crystal, symmetry, method, result, experimental value
pyrite-type PtAs₂, -, r²SCAN, G_iso 99.9 GPa; tensile modulus (isotropic) 246 GPa; effective isotropic Poisson ratio 0.232; elastic stiffness constant C11 335 GPa; elastic stiffness constant C12 62.3 GPa; elastic stiffness constant C13 62.3 GPa, -
hexagonal WC, P6̄m2, BLYP, G_iso 253 GPa; tensile modulus (isotropic) 611 GPa; effective isotropic Poisson ratio 0.209; elastic stiffness constant C11 636 GPa; elastic stiffness constant C12 208 GPa; elastic stiffness constant C13 152 GPa, "shear modulus 270 GPa (ceramic, typical value), Young's modulus 720 GPa (298 K), Poisson's ratio 0.22 (hexagonal), C11 720 GPa (single crystal), C12 254 GPa (single crystal), C13 267 GPa (single crystal)"
EuB₆, Pm3̄m, PBE+D3, G_iso 110 GPa; tensile modulus (isotropic) 269 GPa; effective isotropic Poisson ratio 0.219; elastic stiffness constant C11 456 GPa; elastic stiffness constant C12 10.9 GPa; elastic stiffness constant C13 10.9 GPa, "C11 415 GPa (single crystal, 200 K, ultrasonic), C12 42 GPa (single crystal, 200 K, ultrasonic)"
InSb, -, rev-vdW-DF2, G_iso 19.2 GPa; tensile modulus (isotropic) 49.5 GPa; effective isotropic Poisson ratio 0.286; elastic stiffness constant C11 55.5 GPa; elastic stiffness constant C12 30.2 GPa; elastic stiffness constant C13 30.2 GPa, "shear modulus 23 GPa (isotropic average), Young's modulus 61.9 GPa (zincblende, isotropic polycrystal average), Poisson's ratio 0.298 (isotropic average of measured elastic constants), C11 67.2 GPa (ZnS type, single crystal, adiabatic), C12 36.6 GPa (single crystal)"
B2 YMg, Pm3̄m, vdW-DF2, G_iso 19.3 GPa; tensile modulus (isotropic) 49.9 GPa; effective isotropic Poisson ratio 0.294; elastic stiffness constant C11 50.4 GPa; elastic stiffness constant C12 35.3 GPa; elastic stiffness constant C13 35.3 GPa, "shear modulus 26.8 GPa (Voigt average from measured stiffnesses), C11 53.3 GPa, C12 36.4 GPa"
α-Bi₂Se₃, -, SCAN, G_iso 18.6 GPa; tensile modulus (isotropic) 45.3 GPa; effective isotropic Poisson ratio 0.218; elastic stiffness constant C11 82.2 GPa; elastic stiffness constant C12 23.1 GPa; elastic stiffness constant C13 14.0 GPa, "Bi2Se3 (R-3m): Young's modulus 110.2 GPa (Se-deficient, Bi-rich, c-axis-oriented film on InP(111), nanoindentation)"
cubic BaTiO₃, -, PBE0, G_iso 122 GPa; tensile modulus (isotropic) 301 GPa; effective isotropic Poisson ratio 0.232; elastic stiffness constant C11 322 GPa; elastic stiffness constant C12 120 GPa; elastic stiffness constant C13 120 GPa, "Young's modulus 120 GPa (cubic, ceramic, above Tc), C11 214 GPa (cubic), C12 140 GPa (cubic); BaTiO3 (P4mm): shear modulus 38 GPa (ceramic, 298 K, about 99% dense, ultrasonic); BaTiO3 (tetragonal, P4mm): Poisson's ratio 0.332 (polycrystal, 293 K, isotropic average from single-crystal data)"
KPb₂Cl₅, P2₁/c, LDA, G_iso 13.6 GPa; tensile modulus (isotropic) 35.8 GPa; effective isotropic Poisson ratio 0.316; elastic stiffness constant C11 53.7 GPa; elastic stiffness constant C12 28.1 GPa; elastic stiffness constant C13 26.9 GPa, "shear modulus 11.1 GPa (G55, approximate), Young's modulus 27 GPa (single crystal, E3, along axis 3, approximate)"
rock-salt NbN, -, GGA-PBEsol, G_iso 141 GPa; tensile modulus (isotropic) 371 GPa; effective isotropic Poisson ratio 0.316; elastic stiffness constant C11 741 GPa; elastic stiffness constant C12 134 GPa; elastic stiffness constant C13 134 GPa, "shear modulus 165 GPa (Voigt average of elastic constants measured by neutron scattering), Young's modulus 360 GPa (cubic, 298 K), Poisson's ratio 0.26 (sound velocity), C11 608 GPa (295 K, neutron scattering), C12 134 GPa (295 K, neutron scattering)"
rutile CoF₂, -, r²SCAN, G_iso 34.5 GPa; tensile modulus (isotropic) 94.3 GPa; effective isotropic Poisson ratio 0.368; elastic stiffness constant C11 130 GPa; elastic stiffness constant C12 113 GPa; elastic stiffness constant C13 97.3 GPa, "shear modulus 37.71 GPa (rutile, 298 K, Hill average from single-crystal elastic constants, ultrasonic pulse), Poisson's ratio 0.347 (rutile, 298 K, Hill average from single-crystal elastic constants, ultrasonic pulse)"
Bi₂MnTe₄, R3̄m, BEEF-vdW, G_iso 12.1 GPa; tensile modulus (isotropic) 29.7 GPa; effective isotropic Poisson ratio 0.226; elastic stiffness constant C11 52.8 GPa; elastic stiffness constant C12 17.6 GPa; elastic stiffness constant C13 9.0 GPa, -
rhombohedral Sb, -, rVV10, G_iso 22.6 GPa; tensile modulus (isotropic) 55.8 GPa; effective isotropic Poisson ratio 0.236; elastic stiffness constant C11 86.3 GPa; elastic stiffness constant C12 22.6 GPa; elastic stiffness constant C13 21.4 GPa, "shear modulus 21 GPa (polycrystal), Young's modulus 77.9 GPa (as-cast), Poisson's ratio 0.33 (293 K), C11 101.3 GPa (single crystal, 295 K), C12 30.9 GPa (single crystal, 298 K), C13 27 GPa (trigonal, single crystal, 298 K)"
CaF₂, Fm3̄m, LAK, G_iso 45.7 GPa; tensile modulus (isotropic) 118 GPa; effective isotropic Poisson ratio 0.292; elastic stiffness constant C11 176 GPa; elastic stiffness constant C12 53.5 GPa; elastic stiffness constant C13 53.5 GPa, "shear modulus 42.5 GPa (fluorite), Young's modulus 110 GPa (295.5 K, Hill average of single-crystal constants), Poisson's ratio 0.29 (cubic, polycrystal, 293 K), C11 165.8 GPa (single crystal, 273.1 K), C12 43.98 GPa (single crystal, 298 K)"
paraelectric SbSI, -, PBE+D3, G_iso 12.9 GPa; tensile modulus (isotropic) 32.4 GPa; effective isotropic Poisson ratio 0.253; elastic stiffness constant C11 35.2 GPa; elastic stiffness constant C12 11.0 GPa; elastic stiffness constant C13 8.9 GPa, -
pyrite-type MnS₂, -, r²SCAN+rVV10, G_iso 40.7 GPa; tensile modulus (isotropic) 102 GPa; effective isotropic Poisson ratio 0.251; elastic stiffness constant C11 128 GPa; elastic stiffness constant C12 38.3 GPa; elastic stiffness constant C13 38.3 GPa, -
Zr₂SnC MAX phase, -, MS2, G_iso 88.0 GPa; tensile modulus (isotropic) 217 GPa; effective isotropic Poisson ratio 0.233; elastic stiffness constant C11 241 GPa; elastic stiffness constant C12 65.0 GPa; elastic stiffness constant C13 92.1 GPa, Young's modulus 178 GPa
Bi-I, -, B3LYP, G_iso 7.54 GPa; tensile modulus (isotropic) 19.2 GPa; effective isotropic Poisson ratio 0.271; elastic stiffness constant C11 55.7 GPa; elastic stiffness constant C12 16.6 GPa; elastic stiffness constant C13 10.4 GPa, "shear modulus 12 GPa (static), Young's modulus 32 GPa (rhombohedral), Poisson's ratio 0.33 (polycrystal, 295 K), C11 63.4 GPa (at 290 K, by ultrasonic pulse echo overlap, on a single crystal), C12 24.42 GPa (295 K, quoted from Pace et al.), C13 24.5 GPa (trigonal, single crystal, 293 K, ultrasonic)"
K₂Mg(CO₃)₂, R3̄m, PBE+D3, G_iso 26.9 GPa; tensile modulus (isotropic) 70.2 GPa; effective isotropic Poisson ratio 0.303; elastic stiffness constant C11 166 GPa; elastic stiffness constant C12 53.2 GPa; elastic stiffness constant C13 27.7 GPa, -
Mo, Im-3m, vdW-DF-cx, G_iso 125 GPa; tensile modulus (isotropic) 326 GPa; effective isotropic Poisson ratio 0.305; elastic stiffness constant C11 490 GPa; elastic stiffness constant C12 174 GPa; elastic stiffness constant C13 174 GPa, "shear modulus 122 GPa (bcc), Young's modulus 317 GPa (bcc, 293 K), Poisson's ratio 0.3, C11 460 GPa (single crystal, 293 K, ultrasonic), C12 173 GPa (bcc)"
orthorhombic perovskite NdScO₃, -, vdW-DF-cx, G_iso 85.9 GPa; tensile modulus (isotropic) 221 GPa; effective isotropic Poisson ratio 0.286; elastic stiffness constant C11 281 GPa; elastic stiffness constant C12 113 GPa; elastic stiffness constant C13 132 GPa, -
Pt, -, r²SCAN+rVV10, G_iso 55.2 GPa; tensile modulus (isotropic) 156 GPa; effective isotropic Poisson ratio 0.409; elastic stiffness constant C11 348 GPa; elastic stiffness constant C12 255 GPa; elastic stiffness constant C13 255 GPa, "shear modulus 61 GPa (polycrystal, 291 K, pure, cast), Young's modulus 172 GPa (fcc), Poisson's ratio 0.38 (293 K), C11 346.7 GPa (single crystal, 300 K), C12 250.7 GPa (single crystal, 300 K)"
B1 NaI, -, LAK, G_iso 11.1 GPa; tensile modulus (isotropic) 27.9 GPa; effective isotropic Poisson ratio 0.260; elastic stiffness constant C11 37.3 GPa; elastic stiffness constant C12 10.4 GPa; elastic stiffness constant C13 10.4 GPa, "shear modulus 8.5 GPa (cubic, polycrystal, 293 K), Young's modulus 22 GPa, Poisson's ratio 0.28 (single crystal, 300 K, isotropic average of handbook single-crystal elastic constants), C11 30.07 GPa (cubic, single crystal, 300 K), C12 8.8 GPa (NaCl structure, single crystal, 298 K, adiabatic, ultrasonic)"
Be₄Si₂O₇(OH)₂, Cmc2₁, GGA-PBEsol, G_iso 73.3 GPa; tensile modulus (isotropic) 161 GPa; effective isotropic Poisson ratio 0.0949; elastic stiffness constant C11 207 GPa; elastic stiffness constant C12 2.9 GPa; elastic stiffness constant C13 21.4 GPa, -
GaAs, -, HSEsol, G_iso 49.5 GPa; tensile modulus (isotropic) 123 GPa; effective isotropic Poisson ratio 0.237; elastic stiffness constant C11 124 GPa; elastic stiffness constant C12 54.7 GPa; elastic stiffness constant C13 54.7 GPa, "shear modulus 46.6 GPa, Young's modulus 120 GPa (zincblende), Poisson's ratio 0.24, C11 118.8 GPa (single crystal, 293 K, ultrasonic), C12 53.8 GPa (zincblende, 300 K, recommended value)"
perovskite YTiO₃, Pnma, GGA-PBE, G_iso 78.1 GPa; tensile modulus (isotropic) 205 GPa; effective isotropic Poisson ratio 0.313; elastic stiffness constant C11 311 GPa; elastic stiffness constant C12 138 GPa; elastic stiffness constant C13 151 GPa, -
MgFe₂O₄, Imma, RPBE, G_iso 69.4 GPa; tensile modulus (isotropic) 180 GPa; effective isotropic Poisson ratio 0.296, "MgFe2O4 (alloy, Fd-3m): shear modulus 80.1 GPa (ultrasonics at 300 MPa)"
Mn7SiO12, I41/acd, LDA, G_iso 73.1 GPa; tensile modulus (isotropic) 195 GPa; effective isotropic Poisson ratio 0.330; elastic stiffness constant C11 266 GPa; elastic stiffness constant C12 145 GPa; elastic stiffness constant C13 149 GPa, -
Mn3Sn, P63/mmc, r²SCAN+rVV10, G_iso 43.0 GPa; tensile modulus (isotropic) 108 GPa; effective isotropic Poisson ratio 0.256, -
D03 Fe₃Ga, Fm3̄m, optB88-vdW, G_iso 48.7 GPa; tensile modulus (isotropic) 134 GPa; effective isotropic Poisson ratio 0.374; elastic stiffness constant C11 186 GPa; elastic stiffness constant C12 171 GPa; elastic stiffness constant C13 171 GPa, -
Re₂P, Pnma, optB88-vdW, G_iso 176 GPa; tensile modulus (isotropic) 438 GPa; effective isotropic Poisson ratio 0.247; elastic stiffness constant C11 607 GPa; elastic stiffness constant C12 198 GPa; elastic stiffness constant C13 182 GPa, -
CeRhAs, Pnma, MS2, G_iso 45.2 GPa; tensile modulus (isotropic) 121 GPa; effective isotropic Poisson ratio 0.336; elastic stiffness constant C11 113 GPa; elastic stiffness constant C12 80.7 GPa; elastic stiffness constant C13 104 GPa, -
chalcopyrite CuInSe2, I-42d, revPBE+D3, G_iso 20.2 GPa; tensile modulus (isotropic) 54.7 GPa; effective isotropic Poisson ratio 0.353; elastic stiffness constant C11 77.2 GPa; elastic stiffness constant C12 54.5 GPa; elastic stiffness constant C13 54.6 GPa, "shear modulus 21.81 GPa (polycrystal, 295 K, from pulse-echo speeds of sound), Young's modulus 68.8 GPa (chalcopyrite, ultrasound), Poisson's ratio 0.35 (polycrystal, 295 K, from pulse-echo speeds of sound)"